First-principles data

Q: What does HSE06 give for the (100) surface plane of Pb4SnSe5 (C2/m, no. 12) (12.4 Å film)?
A: The calculated band-gap energy is 1.2 eV.

Task: estimate the SevenNet-0+D3(BJ) (machine-learned potential) result for a Cl substitutional on F (Cl_F) in Li4HF3 (Pm-3m, no. 221) (1 in 12).
Answer: substitution energy 2.7 eV

Task: estimate the r2SCAN result for Sb substituting for Bi in Pt5GaBi (P4/mmm) (1 in 4).
Answer: substitution energy -0.9 eV

Q: What does N12 give for La2Ni2O5 (C2/c) (remark: doubtful: it includes the strain energy of another functional's geometry)?
A: The formation energy from the elements is -2.2 eV per atom.

Q: What does BEEF-vdW give for a N substitutional on O (N_O) (next to 2 Sc, 1 V and 1 Zn) in ScZnVO4 (Imma, no. 74) (1 in 16)?
A: The spin polarisation near the Fermi level is 97.41 %, the total magnetization of the cell is 7 μ_B and the largest local magnetic moment (spin contribution) is 1.805 μ_B.

Q: What does r2SCAN-L give for W substituting for Ag in Ag (Fm-3m) (1 in 27) (remark: doubtful)?
A: The electronic density of states near the Fermi level (within about 0.4 eV) is 0.455 states/eV per atom.

Q: What does HSE06 give for Ge substituting for Al in ScAlO3 perovskite (Pnma) (12.5% Ge)?
A: The lattice parameter along the a axis is 5.246 Å, the b lattice parameter is 7.292 Å, the lattice parameter c is 4.949 Å, the mean dopant–neighbour distance over the 6 closest atoms is 2.019 Å and the relative change in mean atomic volume is 2.350 %.

Task: estimate the TASK result for neutral H at an interstitial site (H_i) in PbAl2TiO6 (C2/c, no. 15) (40-atom cell).
Answer: total magnetization of the cell 1 μ_B and largest local magnetic moment (spin contribution) 0.296 μ_B

Q: What does r2SCAN give for a film, in (010) orientation, of Ag2PdF4 (about 9 Å thick (on the ordered crystal's own axes), with Cl for the outermost F)?
A: The electron affinity (EA) is 4.7 eV.

Task: estimate the HSE06 result for CrSCl (Pmmn, no. 59).
Answer: calculated max. energy gap near EF 1.924 eV, calculated energy gap between occupied and unoccupied states 1.924 eV and largest local magnetic moment (spin contribution) 2.946 μ_B

Task: estimate the optB86b-vdW result for Zr2Al3 (Fdd2, no. 43).
Answer: electronic density of states near the Fermi level (within about 0.4 eV) 0.595 states/eV per atom

Q: What does SevenNet-0 (machine-learned potential) give for In2BiSe3S (C2/m, no. 12)?
A: The volume is 29 Å³/atom.

Task: estimate the PET-OMAD-S (machine-learned potential) result for a neutral Ga vacancy in Mg5Ga4Al4 (P-1) (26-atom cell, from the pure elements).
Answer: E_form 0.9 eV

Q: What does r2SCAN give for Au4Cu2Zn3 (C2/m, no. 12)?
A: The volume is 15 Å³/atom.

Q: What does r2SCAN give for the (10-10) surface plane of PtNi2Al3 (P-3m1, no. 164) (7.2 Å film)?
A: The vacuum work function is 4.6 eV.

Q: What does r2SCAN give for BaLaFeO4 (I4mm)?
A: The lattice parameter along the a axis is 3.910 Å, the lattice parameter c is 13.50 Å, the theoretical density is 6.374 g/cm³, the mean NN distance is 2.137 Å and the smallest interatomic separation is 1.956 Å.

Q: What does PBEsol give for a neutral Ba-on-La antisite defect (Ba_La) in BaLa2RuO6 (R-3, no. 148) (40-atom cell)?
A: The calculated energy gap between occupied and unoccupied states is 0.000 eV.

Q: What does HSE06 give for TiNb2Ru3 (P-3m1)?
A: The calculated band-gap energy is 0.0 eV.

Task: estimate the r2SCAN+rVV10 result for TlGeF2Br (P2_1/m, no. 11) (remark: doubtful: it includes the strain energy of another functional's geometry).
Answer: formation energy from the elements -1.7 eV per atom

Task: estimate the rev-vdW-DF2 result for PtPd3Se8 (C2/m, no. 12).
Answer: calculated band-gap energy 0.0 eV

Task: estimate the PBEsol result for a Zn substitutional on Al (Zn_Al) in RhPt2CuAl8 (P422, no. 89) (1 in 16).
Answer: electronic density of states near the Fermi level (within about 0.4 eV) 0.405 states/eV per atom

Task: estimate the MACE-MPA-0 (machine-learned potential) result for BaCaC2O6 (P2_1/m, no. 11).
Answer: volume 14 Å³/atom
In the lab, it shows a volume of 13.32 Å³/atom (diffraction).

Task: estimate the r2SCAN result for a neutral Fe-on-Pt antisite defect (Fe_Pt) in Fe3Co4Pt (I4/mmm, no. 139) (32-atom cell).
Answer: electronic density of states near the Fermi level (within about 0.4 eV) 0.503 states/eV per atom, spin polarisation near the Fermi level -49.70 %, total magnetization of the cell 68.27 μ_B and largest local magnetic moment (spin contribution) 3.152 μ_B

Q: What does PBEsol give for GaAl4PAs4 (P1, no. 1)?
A: The calculated max. energy gap near EF is 1.299 eV and the calculated energy gap between occupied and unoccupied states is 1.299 eV.